Ga in Cmce was studied in GGA-PBEsol (remark: doubtful: the k-mesh, or the interpolation on it, may be too coarse), where its mean atomic volume equals 19 Å3/atom. As measured, it has a volume of 19.47 Å³/atom (diffraction).

Within rev-vdW-DF2, TaMoSe4 in P-6m2 (+2.4% biaxial strain in the (0001) plane) is found to have a mean atomic volume of 22 Å3/atom.

Within PW91, NiAs-type PtSn in P63/mmc is found to have a mean atomic volume of 21 Å3/atom. Experimentally, it has a volume of 19.81 Å³/atom (diffraction).

Within r²SCAN, GaInSTe in Fmmm (under 2 GPa pressure) (remark: doubtful: the k-mesh, or the interpolation on it, may be too coarse) is found to have a mean atomic volume of 26 Å3/atom.